| crystal | symmetry | system | method | remark | result | measured |
|---|---|---|---|---|---|---|
| strontium gold selenide SrAu2Se2 | C2/c | - | HSE06 | - | calculated band gap 1.0 eV | - |
| ordered In0.5Al0.5Te | Cm | +3% [100] uniaxial strain | r²SCAN | - | strain-induced change in total energy 3.724 meV/atom; uniaxial stress σ (positive in tension) 1.210 GPa | - |
| TiV2Mn | Fm-3m | on the lattice of TiV2Mo | PBEsol | - | elastic Debye temperature θD 309.9 K | - |
| C4H12CdI2N4Se4 | Fdd2 | - | HSE06+D3(BJ) | - | calculated direct band gap 3.067 eV | - |
| lanthanum iridium oxide La6IrO12 | R-3 | - | PBEsol | - | calculated band gap 0.6 eV | - |
| intermetallic Hf2TiRu | P4/mmm | - | TM | - | V/N 18 Å³ per atom | - |
| Nb3Cr | P63/mmc | - | r2SCAN-L | - | V/N 17 Å³ per atom | - |
| intermetallic Fe5RhPt2 | P3m1 | - | TM | - | electronic density of states near the Fermi level (within about 0.2 eV) 1.262 states/eV per atom; near-EF spin polarization -54.00 %; maximum local spin moment 2.858 μB | - |
| intermetallic NbRu2Al3 | P4/mmm | - | PBEsol | - | bulk modulus 189 GPa | - |
| BiBr3 | P21/c | - | r2SCAN+D3(BJ) | - | directional harmonic mean hole mass ⟨1/mh*⟩⁻¹ 2.751 m_e | - |
| NiAs-type MgTe | P63/mmc | - | TPSS | - | calculated direct band gap 2.221 eV | MgTe (F-43m): band gap = 3.5 eV (quoted in the Experimental column of Table 1) |
| gold palladium germanide Au4Pd4Ge | I4/mmm | - | LDA | - | V/N 15 Å³ per atom | - |
| lead mercury telluride Pb2Hg3Te5 | I-4m2 | - | LDA | - | V/N 38 Å³ per atom | - |
| niobium selenide Nb2Se3 | P21/m | (100)-plane biaxial strain: +3.6% | HSE06 | - | calculated band gap 0.0 eV | unstrained Nb2Se3 (P21/m): band gap = 0 eV (a metal, no gap) |
| Hg2GeTe4 | I-42m | - | MS0 | - | median of the energy distribution of optical transitions 2.878 eV | - |
| manganese gallium germanide Mn6GaGe | P4/mmm | (100)-plane biaxial strain: +1% | r²SCAN | - | magnetic moment 0.5 Bohr magnetons per atom | - |
| lithium magnesium iodide Li2MgI4 | Imma | - | HSE06 | - | E_form -1.3 eV per atom | - |
| fluorite-type silica | - | - | LDA | - | V/N 8 Å³ per atom | SiO2 (P3221): volume = 12.55 Å³/atom (diffraction) |
| C22H10Cl4N2 | P-1 | P = 3 GPa | BEEF-vdW | doubtful | directional harmonic mean hole mass ⟨1/mh*⟩⁻¹ 2.483 m_e | - |
| Na6PO5Br | F-43m | - | PBEsol | without LO-TO splitting | highest-frequency Γ mode without LO–TO splitting 971 1/cm | - |
| germanium disulfide (GeS2) | P21/c | using the SiS2 cell parameters | rev-vdW-DF2 | - | calculated direct band gap 2.083 eV | - |
| uranium iridium antimonide UIrSb | F-43m | - | BEEF-vdW | - | minimum optical phonon frequency ω_min at the Γ point (imaginary modes negative) 90.34 1/cm | - |
| intermetallic ScNi3Ga2 | P63/mmc | - | PBEsol | - | electronic density of states near the Fermi level (within about 0.4 eV) 0.505 states/eV per atom; G_VRH 69.77 GPa; modulus of elasticity (Hill average) 181.2 GPa; C11 269.3 GPa; C12 122.9 GPa; C13 92.54 GPa | - |
| Sr3PtIn3Sn2 | P-62m | -1% uniaxial strain along [0001] | r²SCAN | - | lattice parameter a 7.840 Å; lattice parameter c 4.683 Å; ρ 6.928 g/cm^3; average nearest-neighbour interatomic distance 3.058 Å; shortest Pt–neighbor distance in the first coordination shell 2.952 Å; distance from Pt to its farthest first-shell neighbor 3.169 Å | - |
| BaAl2SnO6 | P4/mmm | on the lattice of BaTi2SnO6 | HSE06 | - | electronic density of states near the Fermi level (within about 0.2 eV) 0.127 states/eV per atom | - |
| Na5HF4 | C2/m | - | PET-MAD-S 1.6 (machine-learned potential) | without LO-TO splitting | highest-frequency Γ mode without LO–TO splitting 831 1/cm | - |
| lead diselenide (PbSe2) | Pnma | - | PBEsol | - | E_form -0.2 eV per atom | - |
| ordered NiGe0.4Si0.6 | P2/m | P = 4.5 GPa | revTPSS | - | electronic density of states near the Fermi level (within about 0.2 eV) 0.389 states/eV per atom | - |
| carbon dioxide (CO2) | Pbcn | - | SCAN0 | - | calculated direct band gap 9.399 eV | - |
| VNi6Ge6 | P6/mmm | - | PBEsol | - | magnetic moment 0.1 Bohr magnetons per atom | - |
| epsilon-Ti2N | P42/mnm | +2.4% biaxial strain in the (100) plane | SG4 | - | V/N 12 Å³ per atom | unstrained Ti2N (P42/mnm): volume = 12.37 Å³/atom (diffraction) |
| gold silver sulfide AuAg2S2 | C2/m | - | HSE06 | - | electronic density of states near the Fermi level (within about 0.2 eV) 0.105 states/eV per atom | - |